Calculated properties

Cu3 Li1 Te4 Zr1 (#215) / PBEsol / calculated band gap 1.33 eV
Ge2 Mn1 Nd2 Re1 (#115) / mTASK (remark: doubtful) / calculated band gap 0.00 eV
Ca2 Ge3 Mg1 Pt4 (#115), -3% biaxial strain in the (110) plane / r2SCAN / calculated band gap 0.00 eV
Pb5HgSe6 (C2/m), +0.75% biaxial strain in the (001) plane / vdW-DF / calculated band gap 0.50 eV
Pt1 S4 V1 (#8), spins 120° spiral / LDA / calculated band gap 0.00 eV
Nb2 S8 V1 W1 (#25) / r²SCAN+D3(BJ) / calculated band gap 0.00 eV
VCo2Pb (I4/mmm), on the lattice of VCo2Ge / WC / calculated band gap 0.00 eV
CdMg7S6Se2 (P3m1) / HSE06 / calculated band gap 3.43 eV
Fe6 Ir1 Rh1 Ti8 (#139) / r2SCAN (remark: doubtful) / calculated band gap 0.00 eV
PdSe2 (Pa-3), -1% uniaxial strain along [010] / HSE06 / calculated band gap 0.00 eV [observed: unstrained PdSe2 (layered pentagonal, Pbca): band gap = 0.5 eV (optical transmission and reflection)]
Cu2 Hf1 Mn1 S4 (#121), +1% biaxial strain in the (010) plane / LC-ωPBE / calculated band gap 7.57 eV
Zr3Pd2Si3 (Cmcm), on the lattice of Zr3Co2Si3 / r2SCAN / calculated band gap 0.00 eV
C4 Nb1 Zr4 (#87) / PBEsol+SOC / calculated band gap 0.00 eV
VSiO2 (R-3m) / PBEsol / calculated band gap 0.00 eV
Co5 Fe1 (#65), on the lattice of Cu5Fe / r²SCAN+rVV10 / calculated band gap 0.00 eV
WMo2Ni (R-3m), on the lattice of NbMo2Ni / HSEsol / calculated band gap 0.00 eV
Al4 Co5 Pb1 (#123) / LDA / calculated band gap 0.00 eV
Nb1 Pt2 S8 Sn1 (#12) / r²SCAN+rVV10 / calculated band gap 0.00 eV
BeNa2GeS4 (I-4), on the lattice of BeAg2GeS4 / MS2 / calculated band gap 3.78 eV
Ir1 Ti1 (#123), -0.8% uniaxial strain along [110] / AM05 / calculated band gap 0.00 eV [observed: unstrained Ir1 Ti1 (phase not stated): band gap = 0 eV (a metal, no gap)]
Cd1 Pb4 S2 Te3 (#8), at 2 GPa / HSE06 / calculated band gap 0.84 eV
TiSnPtTe6 (Cm), -2.4% biaxial strain in the (010) plane / MGGAC (remark: doubtful: the gap is so narrow that the bands may be crossed or inverted) / calculated band gap 0.12 eV
C₅H₁₂N₂S (#14), at 1 GPa / GW (G0W0 from PBEsol) / calculated band gap 6.34 eV
stannite Cu₂CdGeSe₄, +2.4% uniaxial strain along [110] / r²SCAN0 / calculated band gap 1.57 eV [observed: unstrained Cu2CdGeSe4 (α, stannite type, I-42m): band gap = 1.2 eV]